First-principles data

Calculations on the (0001) surface of ZrSe2 [P-3m1] with DFT (r2SCAN) yield an ionization potential (IP) of 6.0 eV. In experiments on ZrSe2 (P-3m1), the ionisation energy is 6.12 eV (single crystal, (001) face, photoemission). With r2SCAN+rVV10, we obtain for NaAlZr₂N₄ (0 0 1) [Cmcm, orthorhombic] an ionization potential (IP) of 4.5 eV. Calculations on Sr₃CaZrO₆ (112̄0) [R3̄c, rhombohedral] with DFT (r2SCAN) yield an ionization potential (IP) of 4.0 eV. Calculations on In₂Ga₁₃RhO₂₄ (1 1 0) [P1̄, triclinic] with DFT (r2SCAN) yield an ionization potential (IP) of 5.7 eV. With r2SCAN+U, we obtain for Bi₂NiO₄ (0 0 1) [P4/ncc, tetragonal] (spin-restricted) an ionization potential (IP) of 5.0 eV. Calculations on delafossite cuprous chromite (011̄2) with r2SCAN+U yield an ionization potential (IP) of 4.6 eV. Calculations on the (111) surface of Na2FeO4 [Cmcm] with r2SCAN+U+rVV10 yield an ionization potential (IP) of 6.0 eV. Calculations on the (1 0 0) surface of YOF (yttrium oxyfluoride) [Pnma, orthorhombic] with DFT (r2SCAN) yield an ionization potential (IP) of 6.5 eV.